Experiment gives CsAu (Pm-3m) an optical gap of 2.5 eV (strong excitonic absorption threshold, weaker absorption at lower energies, optical absorption). We ran GW (G0W0@r2SCAN) on B2 caesium auride (start: r²SCAN) and found that its theoretical bandgap is 2.43 eV. When TaBe2 (Fd-3m) is calculated with r2SCAN, the shear modulus is 134 GPa and the modulus of elasticity is 319 GPa. We ran r2SCAN+rVV10 on Ba₂PbCl₆ (P31c) and found that its net magnetization is 0.00 μB/atom. Experiment gives NaAl(SO4)2 (C2/m) a density of 2.85 g/cm³ (monoclinic). When NaAl(SO₄)₂ (sodium aluminium sulfate) (C2/m) is calculated with r2SCAN, the calculated density is 2.89 g cm⁻³, the formation energy with respect to competing phases is -5 meV/atom and the cohesion energy is 4.79 eV/atom. We ran r2SCAN on CaRuGe₄ (I4/mcm) and found that its net magnetization is 0.00 μB/atom. When V₂Br₅Cl (P1) is calculated with r2SCAN+U+rVV10, the formation energy is -1.12 eV/atom. When LiTi₂Pd (Fm3̄m) is calculated with PBE, the calculated density is 5.49 g cm⁻³, the formation energy with respect to competing phases is 247 meV/atom, the cohesion energy is 4.06 eV/atom and the electronic density of states at the Fermi level N(E_F) is 1.40 per eV per atom. We ran PBE on Pu₃Ru₂Tl (P4/mmm) and found that its net magnetization is 1.46 μB/atom. Experiment gives Cs3MnBr5 (Cs3CoCl5 type, I4/mcm) a density of 3.95 g/cm³ (X-ray density, X-ray powder diffraction). We ran r2SCAN+rVV10 on Cs₃MnBr₅ (P6₃/mcm) and found that its calculated density is 4.41 g cm⁻³, its formation energy with respect to competing phases is 85 meV/atom and its cohesion energy is 3.20 eV/atom. When NbV₂O₆ (P3̄1m) (double counting: following, kelvin: 600) is calculated with PBEsol+DMFT at 600 K, paramagnetic, the charge gap of the paramagnetic DMFT solution is 0.0 eV, the DMFT mass enhancement 1/Z is 3.0, the Sommerfeld constant per formula unit calculated within DMFT is 76.9 mJ/(mol K²), the maximum persistent local magnetic moment along one axis in the paramagnetic state (DMFT) is 1.2 μB and the maximum DMFT instantaneous local moment √⟨m_z²⟩ is 1.79 μB. We ran r2SCAN on K₂AgPdF₆ (I4/m) and found that its formation energy is -2.12 eV/atom. When K₄PdP₂I₂ (Cmcm) is calculated with r2SCAN+rVV10, the calculated density is 3.31 g cm⁻³, the formation energy with respect to competing phases is 55 meV/atom and the cohesion energy is 3.06 eV/atom. We ran r2SCAN+rVV10 on K5TlS3 (Imm2) and found that its theoretical bandgap is 2.22 eV. When Si2B7N9 (R3m) is calculated with PBE, the theoretical bandgap is 3.41 eV. When Co₃(BO₃)₂ (cobalt(II) orthoborate) (I4̄3m) is calculated with r2SCAN+U, the maximum atomic magnetic moment μ_max is 2.49 μB, the μ_0M is 0.00 T and the lowest energy among non-FM spin configurations, referenced to FM is -33 meV per magnetic atom. We ran r2SCAN on Na2TaNbO6 (R3) and found that its calculated density is 5.81 g cm⁻³, its formation energy with respect to competing phases is 4 meV/atom and its cohesion energy is 6.17 eV/atom. We ran r2SCAN+rVV10 on Nd2Mg3Te5 (P3m1) and found that its volume per atom is 32.9 Å^3/atom. When Mo₅Be₂B₄ (Cmmm) is calculated with r2SCAN, the volume per atom is 10.2 Å^3/atom. We ran r2SCAN+U on K₂CaCoF₆ (P4/mmm) and found that its net magnetization is 0.00 μB/atom. When LaWRu4Ge3 (I4mm) is calculated with r2SCAN, the formation energy with respect to competing phases is 6 meV/atom and the electronic density of states at the Fermi level N(E_F) is 0.31 per eV per atom. We ran r2SCAN on rhombohedral BaCeO3 (R-3c) and found that its net magnetization is 0.00 μB/atom. Measurements on Li3N (P6/mmm) find a volume of 11.36 Å³/atom (diffraction). When cubic trilithium nitride is calculated with r2SCAN, the volume per atom is 7.7 Å^3/atom. When SiS₂ (silicon(IV) sulfide) (P3₁21) is calculated with rev-vdW-DF2, the net magnetization is 0.00 μB/atom. We ran r2SCAN on Li₄VO₄Cl (P2₁) and found that its theoretical bandgap is 4.27 eV.